DFT results

## AlInMgO₄ in R3m, +2% [0001] uniaxial strain, lateral dimensions fixed
vdW-DF-cx results
computed minimum direct band gap: 2.772 eV

## CuYSSe in Cmm2
DFT-HSE06 results
computed minimum direct band gap: 1.991 eV

## chalcopyrite silver indium selenide in I-42d, ε_biax = +1.5% in the (110) plane
r²SCANh results
computed minimum direct band gap: 0.979 eV
E_strained − E_unstrained: 2.870 meV atom⁻¹
average in-plane normal stress (+ tensile, − compressive): 1.101 GPa
experiment: unstrained AgInSe2 (chalcopyrite, I-42d): band gap 1.24 eV

## rutile-type calcium chloride
DFT-r2SCAN results
computed minimum direct band gap: 5.946 eV
experiment: CaCl2 (Pnnm): band gap 10.5 eV (single crystal, XPS and quantum yield)

## TlK₂PBr₆ in R-3
DFT-HSE06 results
computed minimum direct band gap: 1.972 eV

## AgInTe2 in I-42d, -1.6% biaxial strain in the (100) plane
GW (G0W0 from HSE06) results
computed minimum direct band gap: 1.101 eV
experiment: unstrained AgInTe2 (I-42d): smallest direct gap 1.12 eV (300 K, absorption)

## silver bromide in P4₂/mnm
BLYP results
computed minimum direct band gap: 1.178 eV
experiment: AgBr (phase not stated): smallest direct gap 4.44 eV (4.2 K, exciton peak plus binding energy, optical absorption)

## PdYLiSi in F-43m
BEEF-vdW results
computed minimum direct band gap: 0.881 eV

## CaSc2Se4 in I422, on the lattice of CaAl2Se4
DFT-HSE06 results
computed minimum direct band gap: 2.003 eV

## ZrHfSi₄C₆ in Cm
HISS results
computed minimum direct band gap: 1.544 eV

## HfY₂O₅ in C2/c
DFT-HSE06 results
computed minimum direct band gap: 6.361 eV

## platinum disulfide in R-3m, ε_biax = -2.4% in the (0001) plane
r²SCAN+D3(BJ) results
computed minimum direct band gap: 1.343 eV

## copper(I) tetracyanoborate in P-43m
DD-r²SCANH results
computed minimum direct band gap: 6.502 eV

## HgCd₂Se₂Te in P3m1
DFT-r2SCAN results
remark: doubtful: the gap is so narrow that the bands may be crossed or inverted
computed minimum direct band gap: 0.031 eV

## AlGaN₂ in Pmc2₁, ε_biax = -3% in the (001) plane
DFT-PBEsol results
computed minimum direct band gap: 3.060 eV

## AlGa₂InAs₄ in P3m1
evGW0@r²SCAN results
computed minimum direct band gap: 1.280 eV

## B₂NAs in P-4m2
QSGW results
computed minimum direct band gap: 1.041 eV

## Pb2Hg4Se3S3 in P1, +3% biaxial strain in the (001) plane, other dimensions held
DD-r²SCANH results
computed minimum direct band gap: 2.163 eV

## Ga₃InN₄ in R3m
DFT-HSE06 results
computed minimum direct band gap: 1.724 eV
experiment: Ga3InN4 (alloy, P63mc): band gap 2.55 eV (film, 105 nm, 295 K, optical transmission)

## Be₃Mg₃Se₄Te₂ in P3m1
r²SCAN+SOC results
computed minimum direct band gap: 1.565 eV

## Al₃P₂As in C222
DFT-PBEsol results
computed minimum direct band gap: 1.361 eV

## HgZnS₂ in Pmn2₁, +1.5% biaxial (001) strain at constant perpendicular cell length
TASK results
computed minimum direct band gap: 1.679 eV

## MgZnCdO3 in P1
DFT-HSE06 results
computed minimum direct band gap: 2.500 eV

## VKOBr₃Cl in P1, ε_biax = +0.75% in the (001) plane
DSH results
computed minimum direct band gap: 3.615 eV

## Au₃K₃P₂ in R-3m
DFT-HSE06 results
computed minimum direct band gap: 1.716 eV

## cesium tin iodide in I4/mcm
DFT-PBEsol results
computed minimum direct band gap: 0.288 eV

## SnSr₂I₆ in C2/m
r²SCAN50 results
computed minimum direct band gap: 5.319 eV

## Cd₄SSeTe₂ in P3m1
PBEsol+D3(BJ) results
computed minimum direct band gap: 0.191 eV

## BeZn2S3 in R3m
DFT (LDA) results
computed minimum direct band gap: 2.594 eV

## rutile-type chromium dioxide
DFT-HSE06 results
remark: not the ground state; doubtful
computed minimum direct band gap: 1.445 eV

## InZnAgSe₃ in Cm
HISS+SOC results
computed minimum direct band gap: 1.307 eV

## Cd₅S₄Se in Cm
DFT-HSE06 results
computed minimum direct band gap: 1.883 eV